Calculated properties

| compound | symmetry | measured | method | remark | result |
|---|---|---|---|---|---|
| Nb2SbO6F | Imma | - | HSE06 | - | calculated direct gap Eg^dir 3.36 eV; calculated Eg^SOC 3.04 eV |
| Mg3MnTe4 | P-4m2 | - | HSE06 | - | calculated direct gap Eg^dir 3.28 eV |
| Ca2RuIrO6 | P21/c | - | HSE06 | - | calculated direct gap Eg^dir 0.85 eV; ρ_calc 6.90 g/cm^3; E_compound − E_competing phases 20 meV per atom |
| Rb2MnSn3O8 | R3m | - | HSE06 | - | calculated direct gap Eg^dir 2.11 eV; ρ_calc 4.91 g/cm^3; E_compound − E_competing phases -5 meV per atom |
| NaGeSbO5 | C2/c | - | HSE06 | - | calculated direct gap Eg^dir 4.14 eV; calculated Eg^SOC 4.14 eV |
| Li2CeN2 | P-3m1 | - | r2SCANh | - | calculated direct gap Eg^dir 2.53 eV; ρ_calc 5.07 g/cm^3; E_compound − E_competing phases -151 meV per atom |
| KLiSi2O5 | P21 | - | HSE06 | - | calculated direct gap Eg^dir 6.62 eV; ρ_calc 2.52 g/cm^3; E_compound − E_competing phases -12 meV per atom |
| Gd3CuO6 | P-1 | - | r2SCAN+U+rVV10 | - | calculated direct gap Eg^dir 1.26 eV |
| Tl2MoF5 | C2/c | - | HSE06 | - | calculated direct gap Eg^dir 2.70 eV; ρ_calc 6.50 g/cm^3; E_compound − E_competing phases -24 meV per atom |
| Mn2In2O7 | Fd-3m | - | HSE06 | - | calculated direct gap Eg^dir 3.13 eV |
| Ba4Y2Fe2O11 | Pmc21 | - | HSE06 | - | calculated direct gap Eg^dir 2.47 eV; ρ_calc 5.68 g/cm^3; E_compound − E_competing phases 29 meV per atom |
| RbCaAs | P4/nmm | - | HSE06 | - | calculated direct gap Eg^dir 2.32 eV |
| Ba2AgInO4 | P4/mmm | - | HSE06 | - | calculated direct gap Eg^dir 3.20 eV |
| Cu2S | P43212 | Cu2S (γ): smallest direct gap = 1.83 eV (film, 300 K, transmission and reflection) | HSE06 | - | calculated direct gap Eg^dir 1.89 eV |
| Ba2MnTeO6 | Fm-3m | - | HSE06 | - | calculated direct gap Eg^dir 2.13 eV |
| LiMgAs | P4/nmm | - | HSE06 | - | calculated direct gap Eg^dir 2.03 eV |
| Cu2MgO3 | Pmmn | band gap = 1.0 eV | r2SCAN | - | calculated direct gap Eg^dir 1.38 eV |
| WN2 | P6422 | - | HSE06 | - | calculated direct gap Eg^dir 1.80 eV |
| α-BeSO4 | - | - | HSE06 | - | calculated direct gap Eg^dir 9.35 eV |
| La2Ti3O8I2 | Pbcn | - | HSE06 | - | calculated direct gap Eg^dir 2.99 eV |
| UO2F2 | R-3m | - | HSE06 | - | calculated direct gap Eg^dir 4.99 eV |
| RbSc5S8 | C2/m | - | HSE06 | - | calculated direct gap Eg^dir 2.70 eV |
| CsErZnTe3 | Cmcm | band gap = 2.12 eV (orthorhombic, approximate), band gap = 2.12 eV (approximate value) | HSE06+D3 | 4f levels left out | calculated direct gap Eg^dir 2.02 eV; calculated Eg^SOC 1.72 eV |
| YSb3Te6 | R3m | - | HSE06 | - | calculated direct gap Eg^dir 0.84 eV; calculated Eg^SOC 0.40 eV |
| Sr2CuCrO3S | P4/nmm | - | HSE06 | - | calculated direct gap Eg^dir 2.91 eV |
| ordered Mg0.25Zn0.75O | I4/mmm | Mg0.25Zn0.75O (alloy, wurtzite, P63mc): band gap = 3.8 eV (film, 300 K, optical absorption) | HSE06 | - | calculated direct gap Eg^dir 4.34 eV |
| Li2Ca2P6O18·8H2O | P-1 | - | HSE06 | - | calculated direct gap Eg^dir 7.49 eV |
| orthorhombic Sr2Si | Pnma | - | HSE06 | - | calculated direct gap Eg^dir 0.82 eV |
| BaSO4-type NaBH4 | - | - | HSE06 | - | calculated direct gap Eg^dir 7.85 eV |
| InSnF3 | Cm | - | HSE06 | - | calculated direct gap Eg^dir 3.44 eV |
| BaLa2O4 | Fd-3m | - | HSE06 | - | calculated direct gap Eg^dir 4.86 eV; ρ_calc 5.56 g/cm^3; E_compound − E_competing phases -2 meV per atom |
| PbTi2O6 | P-31m | - | HSE06 | - | calculated direct gap Eg^dir 2.84 eV |